When Ga3InSe4 [P3m1, trigonal] (+2% (0001) biaxial strain) is calculated with PBE+D3(BJ), the unit-cell edge length a is 3.913 Å, the length of lattice vector c is 15.85 Å, the mass density is 5.057 g/cm^3, the mean NN distance is 2.532 Å, the shortest Ga–neighbor distance in the first coordination shell is 2.457 Å and the maximum distance from Ga to its first-shell neighbors is 2.617 Å.
When B2 RuAl [Pm-3m] is calculated with DFT (PBEsol), the density of states within about 0.2 eV of the Fermi energy is 0.790 states/eV per atom, the Fermi velocity averaged over the Fermi surface is 5.596 10⁵ m/s, the Voigt–Reuss–Hill shear modulus is 115.7 GPa, the modulus of elasticity (Hill average) is 295.5 GPa, the C11 is 340.6 GPa and the C12 is 160.6 GPa. When it is measured, the shear modulus is 106 GPa (polycrystal, experimental column of Table 8) and the Young's modulus is 267 GPa (B2).
When MnRbCsCl4 [I4mm, tetragonal] (spins antiparallel between neighbouring (110) planes) is calculated with PBE0, the magnetization M is 0.0 μB/atom.
We ran r²SCAN+rVV10 on a sheet of SnTiS3Se (strained +3% along both in-plane axes) and found that its calculated VBM–CBM gap is 0.0 eV.
We ran DFT (PBEsol) on anatase-type zirconia (+1% (001) biaxial strain) and found that its low-frequency dielectric constant is 17. As measured, unstrained ZrO2 (phase not stated) has a static permittivity of 25 (approximate value).
We ran DFT (r2SCAN) on SnTiBa2O6 [P4/mmm, tetragonal] (+1% (001) biaxial strain) and found that its calculated VBM–CBM gap is 2.2 eV.
When Pb2Ag5O6 [P-31m, trigonal] (strained +2.25% in shear between [0001] and [11-20]) is calculated with DFT (PBE), the density of states within about 0.4 eV of the Fermi energy is 0.103 states/eV per atom.
We ran DFT (LDA) on MnKP [P4/nmm, tetragonal] (external pressure of 8 GPa) (remark: not the ground state) and found that its density of states within about 0.2 eV of the Fermi energy is 0.543 states/eV per atom, its spin polarization around the Fermi energy is -24.74 % and its maximum atom-resolved spin moment is 1.260 Bohr magnetons. As measured, MnKP (P4/nmm) at ambient pressure has an ordered moment of 3.96 μB (powder, for Mn, 12 K, neutron diffraction).
When MoVS5 [I4mm, tetragonal] is calculated with DFT (PBEsol), the density of states within about 0.2 eV of the Fermi energy is 0.661 states/eV per atom.
We ran DFT (PBE) on AuBe [Pm-3m, cubic] and found that its density of states within about 0.2 eV of the Fermi energy is 0.241 states/eV per atom and its Fermi velocity averaged over the Fermi surface is 12.69 10⁵ m/s.
When alpha-cesium tin iodide [Pm-3m, cubic] (+1% uniaxial strain parallel to [001]) is calculated with DFT (r2SCAN), the elastic strain energy is 0.577 meV atom⁻¹ and the longitudinal stress in uniaxial tension (+) or compression (−) is 0.385 GPa.
When AlGaN2 [Pm, monoclinic] (-0.75% (100) biaxial strain) is calculated with DFT (PBEsol), the V/N is 9 Å³/atom.
We ran DFT (PBEsol) on Zn2AgMg [Fm-3m, cubic] (remark: without LO-TO splitting) and found that its top zone-centre optical mode is 246 cm-1.
We ran DFT (PBEsol) on zincblende gallium antimonide and found that its V/N is 29 Å³/atom.
When alpha-tantalum hemicarbide [P-3m1, trigonal] (-1.5% (0001) biaxial strain) is calculated with DFT (PBEsol), the V/N is 13 Å³/atom. When unstrained Ta2C (P-3m1) is measured, the volume is 13.77 Å³/atom (293 K, diffraction).
We ran DFT (PBE) on Ti2LaKO6 [Amm2, orthorhombic] and found that its conduction-band effective mass is 0.98 m_0.
When L12 Co3Pd is calculated with DFT (r2SCAN), the magnetization M is 1.5 μB/atom.
When ZnMgGe2O6 [C2/c, monoclinic] is calculated with SevenNet-l3i5 (machine-learned potential), the Voigt–Reuss–Hill shear modulus is 38.66 GPa, the modulus of elasticity (Hill average) is 95.64 GPa, the Hill-averaged Poisson ratio is 0.237, the vL (polycrystal) is 4.874 km s⁻¹, the S-wave velocity of the polycrystalline material is 2.862 km s⁻¹ and the Debye temperature (elastic) is 416.7 K.
When W2NbTaS8 [Cmmm, orthorhombic] is calculated with PET-OMAD-S (machine-learned potential), the V/N is 19 Å³/atom.
When cubic indium arsenide [F-43m, cubic] (external pressure of 4 GPa) is calculated with PBEsol0, the calculated Eg^dir is 0.916 eV. When InAs (F-43m) is measured, the band gap is 0.42 eV (at 2 K, by photoluminescence, on a single crystal).
We ran HSE03 on LuSBr [Pmmn] and found that its calculated VBM–CBM gap is 3.6 eV.
We ran DFT (PBEsol) on SnEuN2 [P3m1, trigonal] (+0.8% (0001) biaxial strain) and found that its calculated VBM–CBM gap is 0.0 eV.
When TiW [Cmmm] (-1% biaxial strain in the (001) plane) is calculated with DFT (PBEsol), the V/N is 16 Å³/atom.
When TaSi3C2Ge2 [P3m1, trigonal] is calculated with PET-MAD-S 1.6 (machine-learned potential), the formation energy from the elements is 0.3 eV per atom.
When AlNiCo [P3m1, trigonal] (-2.25% (10-10) biaxial strain) is calculated with DFT (PBEsol) (remark: doubtful), the elastic strain energy is 11.20 meV atom⁻¹.
We ran DFT (r2SCAN) on V2ScYSi4S4 [I4mm, tetragonal] (+1.6% (001) biaxial strain) and found that its V/N is 16 Å³/atom.
We ran DFT (PBE) on Ta3Ru5B2 [P4/mbm] (-2.4% uniaxial strain along [110]) (remark: doubtful) and found that its elastic strain energy is 10.25 meV atom⁻¹.
We ran DFT (r2SCAN) on NiPt2CoSi4 [Pm, monoclinic] (-3% (010) biaxial strain) (remark: doubtful) and found that its elastic strain energy is 18.87 meV atom⁻¹.
We ran DFT (PBE) on In3B3P5As [P3m1, trigonal] (-2% uniaxial strain parallel to [0001]) and found that its mean transverse normal strain is 0.504 %.
We ran DFT (r2SCAN) on CrPdOSe [Pm] and found that its density of states within about 0.4 eV of the Fermi energy is 0.490 states/eV per atom and its maximum atom-resolved spin moment is 2.725 Bohr magnetons.
When ScGaP2O8 [P-4] (+2% biaxial strain in the (001) plane) is calculated with DFT (r2SCAN), the elastic strain energy is 1.036 meV atom⁻¹ and the mean in-plane stress σ∥ (positive = tensile) is 0.494 GPa.
When BaFCl [P4/nmm, tetragonal] (+1.5% (001) biaxial strain) is calculated with MACE-MPA-0+D3(BJ) (machine-learned potential), the elastic strain energy is 1.870 meV atom⁻¹ and the mean in-plane stress σ∥ (positive = tensile) is 0.820 GPa.